Calculated properties

When a sheet of MoSTe (+2% uniaxial strain along a shortest lattice vector) is calculated with r²SCAN (remark: doubtful), the electron affinity is 5.09 eV.

We ran GFN1-xTB (tight binding) on InGa$_{5}$As$_{6}$ (Pmm2, #25) (under +6.75% shear between [001] and [100]) and found that its energy relative to the unstrained cell is 11.75 meV/atom and its shear stress is 2.369 GPa.

We ran PBE+U on Ba$_{2}$SbVO$_{6}$ (I4/mmm, #139) and found that its largest spin moment on one atom is 1.880 μB.

We ran GGA-PBE on RePdAs (P31m, #157) (remark: doubtful) and found that its lattice constant c is 4.238 Å and its mean distance from the Re site to its 11 nearest neighbours is 2.920 Å.

We ran PET-OMAD-S (machine-learned potential) on ScInO$_{3}$ (R3c, #161) (under biaxial strain of -1.5% in the (0001) plane) (remark: without LO-TO splitting) and found that its highest zone-center phonon is 632 cm⁻¹.

When Zr3Sn3N8 (P-6) (at 10 GPa) is calculated with PET-OMat-S (machine-learned potential), the volume is 15.6 Å³ per atom.

When TiSi$_{2}$C$_{3}$ (P3m1, #156) is calculated with GGA-PBEsol (remark: without LO-TO splitting), the highest zone-center phonon is 864 cm⁻¹.

When Ni$_{4}$SiGe$_{3}$ (Pm, #6) ((100)-plane biaxial strain: +3%, cell clamped out of plane) is calculated with GGA-PBEsol, the mean distance to the nearest neighbour is 2.339 Å, the shortest distance from Ge to its first shell of neighbours is 2.350 Å and the longest distance from Ge to its first shell of neighbours is 2.876 Å.

When ZnTe (F-43m) is calculated with GGA-PBEsol, the density is 5.736 g/cm³, the mean distance to the nearest neighbour is 2.628 Å, the lattice constant a is 6.068 Å and the mean distance from the Te site to its 4 nearest neighbours is 2.628 Å. In experiments on it, the density is 5.7 g/cm³ (300 K) and a = 6.104 Å (300 K).

When δ′-niobium nitride (P6$_{3}$/mmc, #194) (under biaxial strain of -2% in the (11$\bar{2}$0) plane) is calculated with GGA-PBE, the lattice constant a is 2.948 Å, the lattice constant c is 5.453 Å, the density is 8.512 g/cm³, the mean distance to the nearest neighbour is 2.177 Å, the shortest distance from Nb to its first shell of neighbours is 2.177 Å and the longest distance from Nb to its first shell of neighbours is 2.199 Å. Measurements on unstrained NbN (δ', P63/mmc) find a = 2.97, c = 5.55 Å. Measurements on unstrained NbN (δ, cubic, Fm-3m) find a density of 8.3 g/cm³.

We ran GGA-PBE on rock-salt indium nitride and found that its bulk modulus is 161 GPa. Measurements on it find a bulk modulus of 170 GPa.

We ran HSE06@PBE on Pb$_{2}$Sn$_{4}$SSe$_{5}$ (Cm, #8) (uniaxial strain ∥ [001]: -1.5%, transverse dimensions constant) (remark: doubtful: the step to a band edge, which was taken from another method's bands, may not hold here) and found that its theoretical smallest direct gap is 0.337 eV.